[HISS] Cu2InGaTe2Se2 (P1): electron effective mass = 0.12 m_e
[HSE06] Rb2CdZnBi2 (P-6m2), on the lattice of Rb2CdZnSb2: calculated band gap E_g = 0.0 eV
[r2SCAN+rVV10] Bi3InSe3Te3 (R3m, rhombohedral): hole eff. mass (directional harmonic avg.) = 0.739 m_e
[r2SCAN+D4+SOC] CsRbCd2P2 (P4mm): electron effective mass = 0.27 m_e
[HLE17] LiTaRuPb (F-43m): electron effective mass = 0.40 m_e
[LDA] CsCl-type RhTi: mean atomic volume = 14 A^3/atom [experiment: RhTi (P4/mmm): volume 14.95 Å³/atom (diffraction)]
[HISS+SOC] LiSbSr (P-6m2, hexagonal): calculated band gap E_g = 0.8 eV
[GGA-PBEsol] MnPd2Pt (P4/mmm, tetragonal): mean atomic volume = 14 A^3/atom
[HSE06] AgLiZr (P4/nmm, tetragonal): calculated band gap E_g = 0.0 eV
[LDA] Ge2Sn3 (Imma): calculated band gap E_g = 0.0 eV
[GGA-PBEsol] Al4AsN3 (R-3m, rhombohedral): wavenumber of the lowest-lying optical phonon at the Brillouin zone centre (negative if imaginary) = -114.0 cm-1
[PET-OMat-S (machine-learned potential)] Nb2W2TiC5 (P3m1): mean atomic volume = 11 A^3/atom